Computed values

Calculations on Ca2Rh3As3 [#71] with r²SCAN, Reuss's bound at 300 K yield a Reuss bulk modulus at 300 K by r2SCAN of 95.0 GPa.
With r²SCAN, Reuss's bound at 300 K, we obtain for HfNbO4 [#109] a Reuss bulk modulus at 300 K by r2SCAN of 228.6 GPa.
With r²SCAN, Reuss's bound at 300 K, we obtain for Y3HfN4 [#65] a Reuss bulk modulus at 300 K by r2SCAN of 188.8 GPa.
With r²SCAN, Reuss's bound at 300 K, we obtain for scheelite-type zirconium germanate a Reuss bulk modulus at 300 K by r2SCAN of 216.7 GPa. Measurements on ZrGeO4 (I41/a) find a bulk modulus of 238 GPa.
With r²SCAN, Reuss's bound at 300 K, we obtain for Y3Ni6Ge2 [#229] a Reuss bulk modulus at 300 K by r2SCAN of 114.4 GPa.
With r²SCAN, Reuss's bound at 300 K, we obtain for YWB4 [#55] a Reuss bulk modulus at 300 K by r2SCAN of 221.1 GPa.
Calculations on InSiS3 [#162] with r²SCAN+rVV10, Reuss's bound at 300 K yield a Reuss bulk modulus at 300 K by r2SCAN of 23.6 GPa.
With r²SCAN, Reuss's bound at 300 K, we obtain for ε-Cu3Sn [#59] a Reuss bulk modulus at 300 K by r2SCAN of 111.9 GPa. In the lab, it shows a bulk modulus of 113.8 GPa (ultrasonic pulse-echo).
With r²SCAN+rVV10, Reuss's bound at 300 K, we obtain for Y5BiTe5 [#12] a Reuss bulk modulus at 300 K by r2SCAN of 50.2 GPa.
With r²SCAN, Reuss's bound at 300 K, we obtain for BiBO3 [P21/c] a Reuss bulk modulus at 300 K by r2SCAN of 56.4 GPa.
With r²SCAN, Reuss's bound at 300 K, we obtain for Zr5Sb3O [P63/mcm] a Reuss bulk modulus at 300 K by r2SCAN of 125.5 GPa.